ZrCu2As2 in Cmcm; DFT-r2SCAN; formation energy: -0.55 eV per atom
Au2PbU in P63/mmc, no. 194; DFT-r2SCAN; formation energy: -0.33 eV per atom
GaTe2Tl in I4/mcm, no. 140; r2SCAN+rVV10; formation energy: -0.44 eV per atom
CClGd2 in R-3m, no. 166; DFT-r2SCAN; formation energy: -1.28 eV per atom
HPtTi in P4/nmm, no. 129; DFT-r2SCAN; formation energy: -0.69 eV per atom
ScIr3B in Pm-3m; DFT-r2SCAN; formation energy: -0.70 eV per atom
InN4Y3Zr in P4/nmm, no. 129; DFT-r2SCAN; formation energy: -1.63 eV per atom
CuSe in P4/nmm, no. 129; DFT-r2SCAN; formation energy: -0.13 eV per atom; vs measured: CuSe (P63/mmc): formation enthalpy = -39.6 kJ/mol (at 298 K, by calorimetry)
ScBO3 in C2/c; DFT-r2SCAN; formation energy: -3.25 eV per atom
GeIrTl in P4/nmm, no. 129; r2SCAN+rVV10; formation energy: -0.06 eV per atom
CsLaO2 in P63/mmc, no. 194; r2SCAN+rVV10; formation energy: -2.87 eV per atom
antiperovskite Ca3OSn in Pm-3m, no. 221; DFT-PBE; formation energy: -1.62 eV per atom
Ca5FSb3 in Pnma, no. 62; DFT-r2SCAN; formation energy: -1.78 eV per atom
Cu2Zn8S9 in P3m1; DFT-r2SCAN; formation energy: -0.84 eV per atom
Mo2NaO8Sc in C2/c, no. 15; DFT-r2SCAN; formation energy: -2.54 eV per atom
BaOsP2Re in I-4m2, no. 119; DFT-r2SCAN; formation energy: -0.71 eV per atom
barylite-1O (BaBe2O7Si2); DFT-r2SCAN; formation energy: -3.16 eV per atom
Ga4HoNi in Cmcm, no. 63; DFT-r2SCAN; formation energy: -0.57 eV per atom
AuPdSn2 in P-3m1, no. 164; DFT-r2SCAN; formation energy: -0.33 eV per atom
O2SbTh2 in I4/mmm, no. 139; DFT-r2SCAN; formation energy: -2.94 eV per atom
Ir2P2Tl in I4/mmm, no. 139; r2SCAN+rVV10; formation energy: -0.40 eV per atom
CaFe4LiP4 in Cmmm, no. 65; DFT-r2SCAN; formation energy: -0.59 eV per atom
BCaNi4 in P6/mmm, no. 191; DFT-r2SCAN; formation energy: -0.28 eV per atom
Mg2Ni3P in R-3m, no. 166; DFT-r2SCAN; formation energy: -0.48 eV per atom
La2Ru2Al in Immm; DFT-r2SCAN; formation energy: -0.40 eV per atom
Ba6P3Pt3Ra2 in R3, no. 146; DFT-r2SCAN; formation energy: -1.00 eV per atom
HfS2Tl in P3m1, no. 156; r2SCAN+rVV10; formation energy: -1.34 eV per atom
Tl2Bi3Cu3S7 in Cm; DFT-r2SCAN; formation energy: -0.37 eV per atom
GaSbZr in Cmcm, no. 63; DFT-r2SCAN; formation energy: -0.43 eV per atom
Pa2SbTe in Fm-3m, no. 225, spin polarisation off; r2SCAN+rVV10; formation energy: -0.63 eV per atom
Cs2PbCl6 in Fm-3m; r2SCAN+rVV10; formation energy: -1.69 eV per atom
BaInScSe4 in Pnma, no. 62; r2SCAN+rVV10; formation energy: -1.67 eV per atom